Computed values

In2GaAlN4 [Cm], uniaxially strained by -0.75% along [100] / GFN1-xTB (tight binding) / strain energy: 0.270 meV/atom / uniaxial tensile stress (negative in compression): -0.813 GPa
Zn2SnGeO6 [R3] / SevenNet-0 (machine-learned potential) / heat of formation: -1.56 eV/atom
B3Al3PSb5 [P3m1] / DFT (PBE) (remark: doubtful: it includes the strain energy of another functional's geometry) / heat of formation: 0.19 eV/atom
ZrPtS2Se2, two-dimensional (2D) nanosheet / GFN1-xTB (tight binding) / calculated energy gap: 0.55 eV
paraelectric lithium tantalate, under biaxial strain of +4.5% in the (0001) plane / r2SCAN meta-GGA / calculated lowest direct band-gap energy E_dir: 3.491 eV [observed: unstrained LiTaO3 (R3c): smallest direct gap 4.9 eV (298 K)]
cubic perovskite CsHgF3, (001) biaxial strain, ε_∥ = +2%, ε_⊥ = 0 / PBE+D3(BJ) / calculated energy gap: 1.02 eV
Hf3SnO8 [P-43m] / PBE0 / calculated energy gap: 6.52 eV
WGeSi2O8 [Pm] / DFT (PBE) / heat of formation: -2.11 eV/atom
GaB5As6 [Pmm2], -1% uniaxial strain along [001] / GFN1-xTB (tight binding) / strain energy: 0.837 meV/atom / uniaxial tensile stress (negative in compression): -1.828 GPa
PtIn2 [Fm-3m], 4 GPa / DFT (PBEsol) (remark: without LO-TO splitting) / highest-frequency Γ mode without LO–TO splitting: 152 cm⁻¹
tungsten trioxide (WO3) [Pm-3m] / DFT (PBE) / calculated energy gap: 0.59 eV [observed: WO3 (γ, monoclinic I): band gap 2.6 eV (298 K)]
Na2In2O3Se [Imm2] / MACE-MPA-0 (machine-learned potential) / frequency of the lowest Γ-point optical mode (negative values denote imaginary frequencies): 68.50 cm⁻¹
TiPtSe4 [P2_1/m] / r2SCAN meta-GGA (remark: doubtful: the gap is so narrow that the bands may be crossed or inverted) / calculated energy gap: 0.12 eV
TaNbAsP [Imm2], (100) biaxial strain, ε_∥ = +1%, ε_⊥ = 0 / DFT-LDA (remark: doubtful: the k-mesh, or the interpolation on it, may be too coarse) / near-Fermi-level density of states (DOS, window half-width ≈ 0.2 eV): 0.149 states/eV per atom
Cu5ZnO6 [Amm2] / MACE-MPA-0 (machine-learned potential) / polycrystalline shear modulus in the Voigt-Reuss-Hill approximation: 34.49 GPa / E_Hill: 92.30 GPa / VRH Poisson's ratio: 0.338 / longitudinal acoustic velocity (polycrystalline average): 4.886 km s⁻¹ / polycrystalline transverse sound velocity: 2.417 km s⁻¹ / Debye temperature Θ_D from the average sound velocity: 360.7 K
β-molybdenum digermanide [I4/mmm] / DFT (PBE) / mean atomic volume: 15.3 Å³/atom [observed: MoGe2 (Pnma): volume 15.65 Å³/atom (diffraction)]
Ge2SbS2I3 [Cmcm], 0.5 GPa / rev-vdW-DF2 / distance from I to its farthest first-shell neighbor: 3.352 Å / volumetric change: -1.826 %
TiV2NbO8 [C2/m], under biaxial strain of +0.8% in the (010) plane / DFT (PBE) / magnetic moment per atom: 0.25 μ_B/atom
TiTaW2Co12 [Amm2], under biaxial strain of -0.75% in the (001) plane / EAM (force field) / strain energy: 1.361 meV/atom / average in-plane normal stress (+ tensile, − compressive): -2.345 GPa
TiSnF8, two-dimensional (2D) nanosheet, isotropic in-plane strain of -1% / HSEsol / calculated lowest direct band-gap energy E_dir: 6.047 eV
In2GaAl3N6 [Cm], under biaxial strain of +1.5% in the (001) plane / DFT (PBE) (remark: doubtful) / m_h* (harmonic average over directions): 0.569 mₑ
MnCoSn2 [Fm-3m], under biaxial strain of -1.6% in the (111) plane / DFT (PBEsol) (remark: not the ground state; doubtful) / strain energy: -7.516 meV/atom
η2-AlCu [C2/m], relaxed from C2/m / DFT (PBE) / mean atomic volume: 14.1 Å³/atom [observed: volume 14.03 Å³/atom (diffraction)]
BiPF10 [P-1] / PBE+D3 / mean atomic volume: 15.1 Å³/atom
B2AsSb [P-4m2], under biaxial strain of +2% in the (001) plane / DFT (PBE) / a-axis lattice constant: 3.632 Å / lattice parameter c: 5.005 Å / density ρ: 5.490 g/cc / mean nearest-neighbor separation: 2.180 Å / distance from antimony to the closest atom in its first coordination shell: 2.261 Å / distance from Sb to its farthest first-shell neighbor: 2.261 Å
tin selenide (SnSe), two-dimensional (2D) nanosheet, same cell size and shape as GeSe / rev-vdW-DF2 / calculated energy gap: 0.89 eV
Al4NPSb2 [R3m], 0.5 GPa / DFT (PBEsol) / mean atomic volume: 21.5 Å³/atom
Y3Si6N11 [P4bm], (001) biaxial strain, ε_∥ = +3%, ε_⊥ = 0 / MACE-MPA-0+D3(BJ) (machine-learned potential) / strain energy: 24.51 meV/atom / average in-plane normal stress (+ tensile, − compressive): 10.53 GPa
half-Heusler MgCuSn / DFT (PBE) (remark: without LO-TO splitting) / highest-frequency Γ mode without LO–TO splitting: 216 cm⁻¹
diamond-cubic tin, 6 GPa / DFT-LDA / near-Fermi-level density of states (DOS, window half-width ≈ 0.2 eV): 0.026 states/eV per atom
Zr3Nb3CN5 [Cm] / DFT (PBEsol) / average distance from the Zr site to its 6 nearest neighbors: 2.264 Å
Sr2HfGeO6 [Fm-3m] / r²SCAN+rVV10 / frequency of the lowest Γ-point optical mode (negative values denote imaginary frequencies): -81.66 cm⁻¹